Crystal & Space group & Method & Volume [Å³/atom] & expt. \\
\hline
kotulskite (PdTe) & - & r2SCAN meta-GGA & 21.7 & volume = 21.17 Å³/atom (diffraction) \\
wurtzite MgSe & P6_3mc, #186 & MS2 & 26.3 & - \\